Simulation summary

[DFT (r2SCAN)] Mo3Si5C8 [#156]: volume per atom = 11.3 Å3/atom
[DFT (PBE)] Al3NPAs [P3m1], -1.5% uniaxial strain along [0001]: volume per atom = 17.9 Å3/atom
[MACE-MPA-0 (machine-learned potential)] TiSiO4 [#216]: volume per atom = 20.9 Å3/atom
[PBE+rVV10L] B2NSb [P-6m2]: volume per atom = 15.6 Å3/atom
[DFT (PBEsol)] AlLiO2 [#33]: volume per atom = 10.1 Å3/atom; vs lab value: AlLiO2 (P41212): volume 10.43 Å³/atom (345 K, diffraction)
[DFT (PBE)] Mg2LaTe3F [P-6m2], +0.8% biaxial strain in the (0001) plane: volume per atom = 26.7 Å3/atom
[DFT (PBE)] Hf2ZrO6 [Immm]: volume per atom = 11.1 Å3/atom
[rev-vdW-DF2] Ge2Y2Te5 [#164], -1% axial strain in the [1-100] direction: volume per atom = 30.7 Å3/atom
[DFT (PBE)] orthorhombic TaLaO4, (001) biaxial strain, ε = +0.5%: volume per atom = 14.0 Å3/atom; vs lab value: unstrained TaLaO4 (Cmc21): volume 13.72 Å³/atom (diffraction)
[rSCAN] Al5Nb [#182]: volume per atom = 16.0 Å3/atom
[DFT (PBE)] FeRuBi2O6 [#146], (0001) biaxial strain, ε = -1.2% (remark: not the ground state): volume per atom = 12.8 Å3/atom
[DFT-LDA] CuAu-ordered In0.5Ga0.5Sb [#115]: volume per atom = 30.7 Å3/atom